Crystal	Space group	Theory	Calculated VBM–CBM gap [eV]	experimental value
ScH	F-43m	r2SCAN+rVV10	0.00	-
YCuTe2	P3m1	r2SCAN+rVV10	0.76	YCuTe2 (low-temperature trigonal, P-3m1): band gap 0.6 eV (ceramic)
AcHO	No. 166	r2SCAN+rVV10	3.58	-
ScPS4	C2/m	r2SCAN+D4	1.73	-
CdSb₂S₃Br₂	No. 164	r2SCAN+rVV10	0.80	-
BaYAgO₃	No. 12	HSE06	2.11	-
Li₃Be₂I₇	No. 5	HSE06	4.78	-
M-yttrium orthotantalate	-	r2SCAN+rVV10	4.64	optical gap 5.0 eV (single crystal, absorption edge from Tauc plots of polarized transmittance)
PbBrCl₃	No. 11	r2SCAN+rVV10	2.09	-
zinc dihydroxide	No. 19	G0W0 with spin-orbit coupling	6.16	-
Sr3(AsO4)2	R-3m	HSE06	6.15	-
K2NaBa2Bi3	I-42m	HSE06	0.06	-